DFT results

The (112) surface of ordered InSb₀.₅P₀.₅ [#115] was studied in HSE06, as a correction to r²SCAN+rVV10, where its HSE06 ionization potential of the most stable surface equals 4.91 eV and its EA (HSE06) equals 4.39 eV.
Within HSE06, InDy₂Te [#123] (remark: 4f levels left out) is found to have a calculated band gap of 0.00 eV.
Within r²SCAN+U, cadmium ferrite (CdFe₂O₄) is found to have a net magnetic moment μ of 0.00 μB/atom.
Within r²SCAN, Au₃Cu₅ [#65] is found to have a calculated band gap of 0.00 eV.
Within r²SCAN, the (101̄0) surface of AlV₂N [#194] (remark: on (10−10), next to V) is found to have a dissociation barrier of adsorbed H₂O (r2SCAN) of 0.67 eV and a r²SCAN transition state energy for dissociative chemisorption of H₂O of -0.016 eV.
The (0001) surface of Ga₂Nd₂Te [#166] was studied in r²SCAN, where its work function Φ equals 4.72 eV.
Ba8CoNb7O28 [Cm] was studied in r²SCAN (remark: the magnetic order is undecided), where its net magnetic moment μ equals 0.09 μB/atom.
A neutral vacant vanadium site in V₄SrK₂O₁₂ [#125] was studied in r²SCAN+U, where its net magnetic moment of the vacancy supercell relative to the pristine supercell equals 1 μB.
stannite SnCdAg₂S₄ was studied in DD-r²SCANH with spin-orbit coupling, where its calculated band gap equals 1.49 eV.
Mg11Zn24BeO36 [Fmm2] was studied in r²SCANh, where its mean atomic volume equals 11.6 Å3/atom.
The (100) surface of Sr2NiTeO6 [P-1] was studied in r²SCAN, where its surface energy equals 1.16 J m⁻².
Lithium in an interstitial position in ordered Zr₀.₅Ti₂.₅N₂ [#12] was studied in r²SCAN, where its binding energy of a single interstitial Li atom equals -2.78 eV, its insertion voltage for a single Li atom equals -2.78 V, its ΔV on adding one Li atom equals 7.6 Å³ and its total magnetic moment of the cell with one extra Li atom relative to the pristine cell equals 0.00 μB.
Within HSE06, tetradymite-type Sb₂Te₂Se [#166] is found to have a calculated smallest direct band-gap energy Eg,dir of 0.35 eV and a calculated fundamental gap including spin–orbit effects of 0.00 eV. Measurements on it find a band gap of 0.34 eV (296 K, optical transmission).
Within r²SCAN, Au₂Cu₉Ge [#123] is found to have a crystallographic density Dx of 11.23 g/cm^3, an energy relative to competing phases of 14 meV/atom, an E_coh of 3.82 eV atom⁻¹ and a density of states at the Fermi energy of 0.30 per eV per atom.
Within r²SCAN, lithium hafnate [#15] is found to have an electron polaron level depth (E_CBM − ε_pol) of 1.75 eV and an energy gain on self-trapping of an excess electron of 0.32 eV.
Within r²SCAN+rVV10, Pd2Se3 [R-3m] is found to have a mean atomic volume of 19.5 Å3/atom.
Within HSE06, HfLa₂O₅ [#62] is found to have an E_f of -3.61 eV atom⁻¹.
Within HSE06, AlInCu₂Te₄ [#82] is found to have a calculated band gap of 1.56 eV.
The (112̄) surface of V₄Ni₂O₉ [#9] was studied in r²SCAN, where its surface energy equals 1.31 J m⁻².
Within r²SCAN+rVV10, In₂LiAsSe₂ [#119] is found to have an E_f of -0.80 eV atom⁻¹.
Within the study of a defect (r²SCAN+rVV10, against HSE06's band edges), cobalt in an interstitial position in trigonal tellurium is found to have a defect formation energy at mid-gap under the most favorable growth conditions of 1.54 eV and a midgap interstitial formation energy E_form relative to the elemental phase of 0.96 eV.
Within r²SCAN+rVV10, potassium barium phosphate [#62] is found to have an E_f of -2.95 eV atom⁻¹.
Within HSE06+D3, SnIn₂CdP₄ [#121] is found to have a net magnetic moment μ of 0.00 μB/atom.
CdZnGe2P4 [I-4] was studied in HSE06, where its calculated band gap equals 1.87 eV.
The (11-2) surface of SrSiP2 [C2/c] was studied in r²SCAN, where its surface energy equals 0.76 J m⁻².
Within r²SCAN, RuTi₃O₈ [#71] is found to have a bulk modulus K of 242 GPa.
Within r²SCAN, Zr₃YN₄ [#65] (rich: N) is found to have a surface energy of the most stable facet and termination in the N-rich limit of 1.28 J m⁻² and a Φ (lowest-energy face, lowest-energy termination, N-rich limit) of 1.56 eV.
Within r²SCAN, NbTi₄SiSb₂ [#140] is found to have a crystallographic density Dx of 6.59 g/cm^3, an energy relative to competing phases of 24 meV/atom, an E_coh of 5.00 eV atom⁻¹ and a density of states at the Fermi energy of 0.77 per eV per atom.
Li₇O₂Br₂Cl [#139] was studied in r²SCAN, where its rigidity modulus equals 28 GPa and its E equals 68 GPa.
ordered Cd₀.₂Zn₀.₈Se [#82] was studied in r²SCAN+rVV10, where its mean atomic volume equals 23.5 Å3/atom.
TiCu3Al [R-3m] was studied in r²SCAN (remark: 67% if the elements aren't told apart), where its Wulff area fraction of the main facet family equals 35 %.
Within r²SCAN+rVV10, a neutral vacant silver site in ordered AgTe₀.₅Se₁.₅ [#9] is found to have a net magnetic moment of the vacancy supercell relative to the pristine supercell of 0.00 μB.